First-principles data

Calculations on BiGaSO6 in P312 with PET-OMAD-S+D3(BJ) (machine-learned potential) yield a bulk modulus K of 166 GPa. Calculations on tetragonal TiNb₂Cd in P4₂/mmc, no. 131 with DFT (r2SCAN) yield a formation energy from the elements of 0.1 eV atom⁻¹. With DFT (PBEsol), we obtain for Mg3IrO6 in R-3 (+2% biaxial strain in the (0001) plane) (remark: doubtful: two programs disagree under PBEsol) a 589 nm reflectivity of 31.42 %, a 589 nm extinction coefficient of 1.585 and a 193 nm extinction coefficient of 1.309. Calculations on PdAu5Zn4 in Cmmm (on the lattice of PdAu5Cu4) with DFT (r2SCAN) yield an electronic density of states near the Fermi level (within about 0.2 eV) of 0.274 states/eV per atom. With DFT (PBEsol), we obtain for monoclinic Ge₃Se₂Te in P2/m, no. 10 a formation energy from the elements of -0.2 eV atom⁻¹. With DFT (PBEsol), we obtain for tetragonal CdTiN₂ in I-42d, no. 122 a hole effective mass mh* harmonically averaged over directions of 0.901 m_e, a Hill-averaged shear modulus GH of 45.93 GPa, a Young's modulus E in the Hill approximation of 125.1 GPa, an elastic modulus C11 of 199.8 GPa and an elastic modulus C12 of 125.1 GPa. With DFT (r2SCAN), we obtain for tetragonal Ag₂MnGeSe₄ in I-42m, no. 121 a magnetic moment per atom of 0.6 μB per atom. With DFT-LDA, we obtain for Nb2MoRu in P4/mmm an electronic density of states near the Fermi level (within about 0.2 eV) of 0.506 states/eV per atom and an average band velocity magnitude at EF of 3.735 10⁵ m/s. Calculations on trigonal SrIrAlO₆ in P-31c, no. 163 with SevenNet-0 (machine-learned potential) yield a Hill-averaged shear modulus GH of 29.90 GPa, a Young's modulus E in the Hill approximation of 79.88 GPa, an elastic modulus C11 of 155.6 GPa, an elastic modulus C12 of 86.31 GPa, an elastic modulus C13 of 56.77 GPa and an elastic modulus C33 of 80.91 GPa. With r2SCAN+rVV10, we obtain for trigonal NbSn₄S₈Se₂ in P3m1, no. 156 (sheared by +3% between the [11-20] and [0001] axes) an electronic density of states near the Fermi level (within about 0.4 eV) of 0.154 states/eV per atom, an E_strained − E_unstrained of 0.671 meV/atom and a τ of 0.309 GPa. With WC, we obtain for a 2D sheet of SnMgSSe (isotropic in-plane strain of +0.75%) (remark: doubtful) an IP of 5.8 eV. Calculations on monoclinic Rh₆NiCu in C2/m, no. 12 with MACE-MPA-0 (machine-learned potential) yield a formation energy from the elements of 0.0 eV atom⁻¹. Calculations on tetragonal HoSb₂O₄Cl in P4/mmm, no. 123 with hybrid DFT (HSE06) yield an effective mass of electrons of 0.28 m_e. Calculations on triclinic C₇H₅NO₅ in P-1, no. 2 with r2SCAN+D3(BJ) yield a hole effective mass mh* harmonically averaged over directions of 2.976 m_e. Calculations on trigonal In₂AlN₂As in P3m1, no. 156 with DFT (r2SCAN) yield an electronic density of states near the Fermi level (within about 0.4 eV) of 0.206 states/eV per atom. Calculations on hexagonal CrIr₃ in P6₃/mmc, no. 194 ([0001] axis strained by +2.25%, remaining dimensions unchanged) with DFT (PBEsol) yield a ⟨dNN⟩ of 2.664 Å, a shortest Cr–X distance (X in the first shell) of 2.669 Å and a maximum first-shell Cr–neighbour separation r_max of 2.690 Å. Calculations on orthorhombic MnCu₂B₄ in Immm, no. 71 with SCAN+rVV10 yield an electronic density of states near the Fermi level (within about 0.2 eV) of 0.244 states/eV per atom, a spin polarisation near the Fermi level of 18.12 % and a highest spin moment of any atom of 2.704 μ_B. Calculations on orthorhombic ordered Mg₀.₅Zn₀.₅S in Pmc2₁, no. 26 ([010] axis strained by -3.6%, remaining dimensions unchanged) with PBEsol+D3(BJ) yield an effective mass of electrons of 0.21 m_e. With DFT (r2SCAN), we obtain for hexagonal ZrMn₆GaSn₅ in P-6m2, no. 187 a magnetic moment per atom of 1.6 μB per atom. With r2SCAN+rVV10, we obtain for rhombohedral PbSrPBr in R3m, no. 160 (uniaxial strain ε = +1.5% along [1-100]) a lattice constant a of 4.293 Å, a cell parameter along the c axis of 23.54 Å, a density of 5.430 g/cm^3, a ⟨dNN⟩ of 2.948 Å, a shortest P–X distance (X in the first shell) of 2.841 Å and a maximum first-shell P–neighbour separation r_max of 3.043 Å. With DFT (r2SCAN), we obtain for rhombohedral KInSe₂ in R-3m, no. 166 (lattice fixed to that of AgInSe₂) a Hill-averaged shear modulus GH of 33.04 GPa, a Young's modulus E in the Hill approximation of 88.70 GPa, an elastic modulus C11 of 137.4 GPa, an elastic modulus C12 of 70.41 GPa and an elastic modulus C13 of 80.65 GPa. Calculations on tetragonal SrCdF₄ in I4₁/a, no. 88 with optB88-vdW (remark: doubtful: it includes the strain energy of another functional's geometry) yield a formation energy from the elements of -3.4 eV atom⁻¹. Calculations on monoclinic TiCr₃C₂N₂ in C2/m, no. 12 with DFT (r2SCAN) yield an average distance from the Ti site to its 6 nearest neighbors of 2.096 Å. With PET-OMat-S (machine-learned potential), we obtain for trigonal KTlZn₂P₂ in P-3m1, no. 164 (remark: without LO-TO splitting) a highest-frequency Γ mode without LO–TO splitting of 313 cm⁻¹. With TM, we obtain for monoclinic ordered Sn₂Ge₀.₅Si₀.₅C in Pm, no. 6 (at 8 GPa) a computed bandgap of 0.0 eV. Calculations on TiCu3 in Pm-3m with HISS yield a magnetic moment per atom of 0.6 μB per atom. With DFT (r2SCAN), we obtain for monoclinic La₅Ge₄ in C2/m, no. 12 a density of 6.435 g/cm^3, a ⟨dNN⟩ of 2.937 Å, a lattice constant a of 11.44 Å, a b of 4.575 Å, a cell parameter along the c axis of 10.45 Å and an angle between the a and c axes of the conventional cell of 111.6 degrees. With AK13, we obtain for trigonal ordered Mg₀.₂₅Hg₀.₇₅Se₀.₂₅Te₀.₇₅ in P3m1, no. 156 (remark: doubtful: the gap is so narrow that the bands may be inverted) an effective mass of electrons of 0.06 m_e. With DFT (PBEsol), we obtain for Ni3S4 in Fd-3m (at 12 GPa) a cell volume per atom of 13 Å^3/atom. Measurements on Ni3S4 (Fd-3m) at ambient pressure find a volume of 15.10 Å³/atom (diffraction). Calculations on trigonal PtNi₂ in P-3m1, no. 164 (lattice fixed to that of CoNi₂) with DFT (r2SCAN) yield a magnetic moment per atom of 0.5 μB per atom. Calculations on tetragonal MnCo₃Al₂Ga₂ in P4/mmm, no. 123 (P4/mmm ordering, 8% unlike pairs) with DFT (PBEsol) yield a lattice constant a of 2.807 Å, a cell parameter along the c axis of 23.68 Å, a density of 7.566 g/cm^3 and a ⟨dNN⟩ of 2.461 Å. With hybrid DFT (HSE06), we obtain for orthorhombic In₆AlPSb₆ in Imm2, no. 44 (remark: doubtful: it includes the strain energy of another functional's geometry) a formation energy from the elements of -0.2 eV atom⁻¹.